1. scandium titanium oxide Sc2Ti2O7 [C2/m], -0.75% biaxial strain in the (010) plane: PBE (remark: doubtful) conduction-band effective mass 2.89 mₑ
2. rock-salt thallous iodide: HSE06 computed energy band gap 2.4 eV; vs measured: TlI (Cmcm): band gap 2.79 eV
3. tetragonal zirconium oxide: HSE06@PBE computed energy band gap 6.1 eV; vs measured: band gap 5.8 eV (tetragonal)
4. EuCo2Al9 [P6/mmm], +1.5% uniaxial strain along [1-100]: PBE V/N 17 A^3/atom; vs measured: unstrained EuCo2Al9 (P6/mmm): volume 17.40 Å³/atom (293 K, diffraction)
5. Ta3Al5 [Pmmm], +1.8% shear strain between [010] and [100]: PBE D(E) averaged from about 0.2 eV below to about 0.2 eV above EF 0.503 states/eV per atom, strain energy Es 1.892 meV per atom, τ 2.029 GPa
6. A-type lanthanum(III) oxide: LDA computed energy band gap 3.8 eV; vs measured: band gap 5.4 eV
7. CoPtCu2 intermetallic [P4mm]: SCAN net magnetic moment μ 0.5 μB per atom
8. hexagonal GaInO3, +0.5% uniaxial strain along [0001]: HSE06@PBE computed direct band gap 3.352 eV; vs measured: unstrained GaInO3 (β-Ga2O3 type, C2/m): band gap 3.3 eV (approximate)